PtTe in P42/mmc
functional: PBEsol
remark: without LO-TO splitting
highest zone-center phonon frequency: 217 cm⁻¹
experimental value: PtTe (R-3m): highest zone-centre phonon 185.1 cm⁻¹ (film, Raman)

monoclinic AuAg3Sn4 in P2/m, no. 10
functional: PBEsol
density: 9.250 g/cm³
mean distance to the nearest neighbour: 2.800 Å
lattice constant a: 5.529 Å
lattice constant b: 4.375 Å
lattice constant c: 7.388 Å
β of the conventional cell: 90.05 °

cubic InPb in Pm-3m, no. 221
functional: MACE-MPA-0 (machine-learned potential)
volume: 29.6 Å³ per atom

SbAsN2, isolated sheet, under an in-plane biaxial strain of +2.25%
functional: LAK
ionization potential: 5.07 eV

PbBi2Te4, isolated sheet
functional: HSE06@PBE
theoretical band gap: 1.40 eV

As2Te3, isolated sheet
functional: PBEsol+D3(BJ)
theoretical smallest direct gap: 0.820 eV

cubic HfO2 in Fm-3m, no. 225
functional: PBEsol
remark: doubtful
elastic constant C12: 110.4 GPa
Poisson's ratio (Hill average): 0.307
longitudinal speed of sound in a polycrystal: 6.261 km/s
experimental value: HfO2 (phase not stated): Poisson's ratio 0.2

SnMgO2 in P4mm
functional: MACE-MPA-0 (machine-learned potential)
remark: doubtful: it includes the strain energy of another functional's geometry
formation energy: -1.89 eV per atom